First-principles data

Task: estimate the GLLB-SC result for BaFCl (P4/nmm, tetragonal) (-1.5% (100) biaxial strain).
Answer: computed smallest valence-to-conduction band gap at the same k-point 9.259 eV

Task: estimate the PBEsol result for FeRu (R-3m, rhombohedral) (remark: not the ground state).
Answer: average volume per atom 12.0 A^3/atom

Q: What does LAK give for ordered Mg0.75Hg0.25F2 (C2/m, monoclinic)?
A: The conduction-band effective mass is 0.66 m₀.

Q: What does HSEsol give for ordered Mg0.6Zn0.4O (I4/mmm, tetragonal)?
A: The computed smallest valence-to-conduction band gap at the same k-point is 4.828 eV.

Q: What does LDA give for FeTaSe4 (P-6m2)?
A: The near-Fermi-level density of states (DOS, window half-width ≈ 0.2 eV) is 0.695 states/eV per atom, the spin polarization near EF is -14.62 % and the largest local magnetic moment (spin contribution) is 1.705 μ_B.

Experiment gives unstrained HfO2 (P21/c) a volume of 11.53 Å³/atom (diffraction).
Q: What does PBEsol give for HfO2 (P42/nmc) (+2% uniaxial strain along [001])?
A: The average volume per atom is 11.0 A^3/atom.

Task: estimate the HSE06@PBE result for ordered WSe1.5Te0.5 (P-3m1, trigonal) (under +5.4% shear between [1-100] and [11-20]).
Answer: computed band gap 1.06 eV

Task: estimate the r²SCAN result for ZrSi4GeN8 (I-4) (-1.6% biaxial strain in the (001) plane).
Answer: conduction-band effective mass 0.49 m₀

Task: estimate the PBEsol result for InGa2AlSb4 (Pmm2) (-2.4% biaxial strain in the (001) plane) (remark: doubtful: the gap is so narrow that the bands may be inverted).
Answer: mh* (harmonic average over directions) 0.045 m₀

Q: What does MACE-MPA-0 (machine-learned potential) give for Ce2CoAgIn (Pmc21) (-2% biaxial strain in the (100) plane)?
A: The average volume per atom is 22.5 A^3/atom.

Q: What does PBEsol give for AgAuPt2 (C2/m, monoclinic) (under +3.38% shear between [100] and [010])?
A: The near-Fermi-level density of states (DOS, window half-width ≈ 0.2 eV) is 0.492 states/eV per atom, the total energy per atom referenced to zero strain is 1.807 meV/atom and the tangential stress is 1.114 GPa.

Q: What does PBE give for Ca2ZrRuO6 (C2/m)?
A: The computed band gap is 0.00 eV.